Simulation summary

1. W3MoSe7Te (space group P3m1), uniaxially strained by +2% along [1-100]: GFN1-xTB (tight binding) energy relative to the unstrained cell 3.791 meV/atom, uniaxial stress, positive in tension 3.100 GPa
2. Fe3PdN (space group Pm-3m), biaxially strained by +2.4% in the (001) plane: MACE-MPA-0 (machine-learned potential) volume 11.6 Å³ per atom
3. RuMnO4 (space group C2/m): PBE+U volume 14.4 Å³ per atom
4. WReO6 (space group Fm-3m): GGA-PBEsol volume 13.6 Å³ per atom
5. WSSe, nanosheet, biaxial in-plane strain ε = -1.6%: GGA-PBEsol (remark: doubtful) electron affinity 4.00 eV
6. AuBiNF (space group P3m1): GW (G0W0 from PBE) theoretical band gap 0.98 eV
7. gamma-dicalcium silicate: r²SCAN volume 13.8 Å³ per atom; vs measured: volume 13.81 Å³/atom (diffraction)
8. Mn2FeAs3 (space group Pm): GGA-PBE formation energy -0.23 eV per atom
9. TiWO5 (space group I4mm): r²SCAN lattice constant a 5.127 Å, lattice constant c 9.209 Å, density 4.276 g/cm³, mean distance to the nearest neighbour 1.842 Å
10. RuO2 (space group P42/mnm), -1% biaxial strain in the (001) plane: GGA-PBE theoretical band gap 0.00 eV; vs measured: unstrained RuO2 (P42/mnm): band gap 0 eV (a metal, no gap)
11. Al3As2Sb (space group Imm2): PET-OMAD-S (machine-learned potential) bulk modulus 61 GPa
12. Ga3ScO6 (space group Cm), -3.6% biaxial strain in the (001) plane: GFN1-xTB (tight binding) energy relative to the unstrained cell 21.46 meV/atom, mean in-plane stress, positive in tension -9.060 GPa
13. tin disulfide (SnS2), nanosheet, biaxial in-plane strain ε = +4%: PBE+D3 hole mass (harmonic mean over directions) 1.892 m_e
14. LaBiFe2O6 (space group R3), biaxially strained by -1.6% in the (0001) plane: PET-OMat-S (machine-learned potential) volume 12.5 Å³ per atom
15. HgFe2As4O14 (space group P-1): r²SCAN magnetic moment 0.00 μB per atom
16. iron(III) tantalate (FeTaO4) (space group P21/c): LDA+U (remark: not the ground state) magnetic moment 0.83 μB per atom